DFT results

Compound; Space group; Case; Method; Remark; Ionization potential (IP) [eV]; measured
InScO₃(0001); R3̄; 9.6 Å film; r²SCAN; -; 6.5; -
ordered In₀.₅Ga₀.₅P₀.₅As₀.₅(010); Pm; 18.3 Å film; GGA-PBE; -; 4.9; -
ordered Mg₀.₅Hg₀.₅Se(112̄0); R3m; 10.7 Å film; rVV10; -; 5.7; -
CrPS₄; -; ultrathin sheet; r²SCAN; -; 6.1; -
Zr3SeS5; -; sheet; GGA-PBEsol; -; 6.2; -
SnMgN₂(112̄0); P6̄m2; 3.7 Å film; DFT-LDA; -; 5.1; -
chalcopyrite In₀.₅Ga₀.₅P(110); -; 8.0 Å film; GGA-PBEsol; -; 5.3; -
ordered Hf₀.₅Zr₀.₅O₂(100); P2₁; 10.2 Å film; GGA-PBE; -; 7.2; -
InP; -; film, in (110) orientation,, about 8 Å thick; RPBE; -; 5.2; -
ordered Mg₀.₆Zn₀.₄O(100); C2/m; 8.7 Å film; DFT-LDA; -; 4.3; -
CsHF₂; -; film, in (100) orientation,, about 9 Å thick (on the ordered crystal's own axes), with Br for the outermost F; GGA-PBEsol; -; 6.3; -
rock-salt BaO(001); Fm3̄m; 11.0 Å film; HSE06@PBE; -; 4.2; BaO (Fm-3m): ionisation energy = 5 eV (photoemission threshold)
ordered Sn₀.₅Ge₀.₅O₂(010); Cmmm; 13.1 Å film; DFT-LDA; -; 7.8; -
monoclinic YLiO₂(010); -; 9.1 Å film; GGA-PBEsol; -; 4.6; -
ordered In₀.₅Ga₀.₅Se; Pm; ultrathin sheet, 2 layers; DFT-LDA; -; 5.7; -
beta-Ge₃N₄(0001); P6₃/m; 6.2 Å film; r²SCAN; -; 6.5; -
GeSe₂; -; ultrathin sheet; GGA-PBE; -; 4.9; -
Ge4H; -; sheet, with F for the outermost H; GGA-PBEsol; -; 7.0; -
BiSb(001); P2/m; 6.4 Å film; GGA-PBEsol; doubtful: the k-points may have missed a band edge, or a crossing of bands; 3.8; -
ordered In₀.₅Ga₀.₅S; R3m; ultrathin sheet, 4 layers; rev-vdW-DF2; doubtful; 5.4; -
In₂Cu₃ScO₆(010); C2/m; 9.8 Å film; GGA-PBEsol; -; 4.5; -
wurtzite CdTe; P63mc; (11-20) surface, 4.7 Å film; PBE+D3(BJ); -; 5.6; CdTe (F-43m): ionisation energy = 5.9 eV (photoemission threshold)
ZnSiN₂(112̄0); R3m; 7.7 Å film; GGA-PBE; -; 5.5; -
zinc-blende GaP; F-43m; (110) surface, 15.6 Å film; r²SCAN; -; 5.6; ionisation energy = 6.01 eV ((110) face)
zinc-blende SiC(110); -; 6.2 Å film, hydrogen-capped; PBE0@PBE; -; 6.2; -
SnSi₂Ge₃(100); Pmn2₁; 8.1 Å film, hydrogen-capped; LAK; -; 4.8; -
TiCs₂BrICl₄(100); I4mm; 11.1 Å film; GGA-PBE; -; 6.1; -
CdSe(112̄0); P6₃/mmc; 10.2 Å film; PBEsol+D3(BJ); -; 5.6; CdSe (P63mc): ionisation energy = 6.62 eV (photoemission)
Si₂CGe(100); Pmn2₁; 3.4 Å film; GGA-PBEsol; -; 4.9; -
Sn₂PbBaF₈; -; neutral F vacancy (VF) (site 3 of 4) in a sheet, 24-atom cell; GGA-PBEsol; doubtful; 2.9; -
SnSO₄; Pnma; ultrathin sheet, 2 layers; r2SCAN+rVV10; -; 8.4; -
ordered GeSe₀.₅Te₀.₅(010); Cm; 6.1 Å film; GGA-PBEsol; -; 4.8; -